{"formula": "MgAgAs (magnesium silver arsenide)", "sg": "P4/nmm", "xc": "DFT (PBEsol)", "calculated electronic band gap [eV]": 0.00}
{"formula": "SnSe2", "sg": "I-42d", "xc": "DD-PBE0", "calculated electronic band gap [eV]": 2.14, "measured": "SnSe2 (P-3m1): band gap = 1.23 eV (piezoreflectance and absorption)"}
{"formula": "CrCu2SbTe4", "sg": "R-3m", "case": "1 + 1 superlattice", "xc": "DFT (PBEsol)", "calculated electronic band gap [eV]": 0.19}
{"formula": "Ta-Ti-Co compound TaTiCo6", "sg": "I4mm", "case": "1 + 1 superlattice", "xc": "PBEsol+DMFT", "calculated electronic band gap [eV]": 0.00}
{"formula": "La-Al-Y-Ag compound LaAlY2Ag4", "sg": "P4/mmm", "case": "1 + 1 superlattice", "xc": "rSCAN", "calculated electronic band gap [eV]": 0.00}
{"formula": "Yb-Pd-Pt compound YbPd2Pt", "sg": "P4/mmm", "xc": "SCAN", "remark": "4f levels left out", "calculated electronic band gap [eV]": 0.00}
{"formula": "rutile TiO2", "sg": "P42/mnm", "xc": "HSE06 hybrid DFT", "calculated electronic band gap [eV]": 3.44, "measured": "band gap = 3.0 eV (rutile, bulk)"}
{"formula": "Sc4SbAsS2", "sg": "R-3m", "case": "1 + 1 superlattice", "xc": "HSE12s", "calculated electronic band gap [eV]": 0.00}
{"formula": "CaLi2PH", "sg": "Cmcm", "xc": "r2SCAN-L", "calculated electronic band gap [eV]": 1.43}
{"formula": "Al2SeSBrCl", "sg": "Pm", "case": "1 + 1 superlattice", "xc": "GW (G₀W₀@HSE06)", "calculated electronic band gap [eV]": 4.74}
{"formula": "ordered HfFeIrAl0.5Ga0.5", "sg": "P-4m2", "case": "1 + 1 superlattice", "xc": "r2SCAN meta-GGA", "calculated electronic band gap [eV]": 0.31}
{"formula": "ordered Ta2Mo0.5W0.5Fe", "sg": "P4/mmm", "case": "1 + 1 superlattice", "xc": "PBEsol+DMFT", "calculated electronic band gap [eV]": 0.00}
{"formula": "tetragonal dimolybdenum boride", "xc": "WC", "calculated electronic band gap [eV]": 0.00, "measured": "band gap = 0 eV (a metal, no gap)"}
{"formula": "Zr-Mn-Co-Pb compound ZrMnCoPb", "sg": "F-43m", "xc": "HSE06 hybrid DFT", "remark": "not the ground state; doubtful: the cells may be in different spin or electronic states, so their differences needn't come from the stated change", "calculated electronic band gap [eV]": 0.00}
{"formula": "Ag2BaSbAs", "sg": "I4mm", "case": "1 + 1 superlattice", "xc": "HSE12s", "calculated electronic band gap [eV]": 0.00}
{"formula": "Cu3Au-type Ir3Ti", "xc": "HSE06 hybrid DFT", "calculated electronic band gap [eV]": 0.00}
{"formula": "NbMoS4 (niobium molybdenum sulfide)", "sg": "R3m", "case": "2 + 2 superlattice", "xc": "HSE06+D3(BJ)", "calculated electronic band gap [eV]": 0.00}
{"formula": "cubic perovskite yttrium orthoaluminate", "xc": "rSCAN", "calculated electronic band gap [eV]": 3.40}
{"formula": "Mo2B3 (molybdenum boride)", "sg": "Cmcm", "xc": "r2SCAN meta-GGA", "calculated electronic band gap [eV]": 0.00}
{"formula": "MoPd3", "sg": "I4/mmm", "xc": "r2SCAN-L", "calculated electronic band gap [eV]": 0.00}
{"formula": "GePoTe", "sg": "P21/m", "xc": "HSE06 hybrid DFT", "calculated electronic band gap [eV]": 0.00}
{"formula": "TiAlB4 (titanium aluminum boride)", "sg": "P6/mmm", "case": "1 + 1 superlattice", "xc": "WC", "calculated electronic band gap [eV]": 0.00}
{"formula": "V-Cu compound V5Cu", "sg": "P4/mmm", "xc": "r2SCAN+SOC", "calculated electronic band gap [eV]": 0.00}
{"formula": "Ba4CuAuAs2 (barium copper gold arsenide)", "sg": "P4/mmm", "case": "1 + 1 superlattice", "xc": "HSE06 hybrid DFT", "calculated electronic band gap [eV]": 0.65}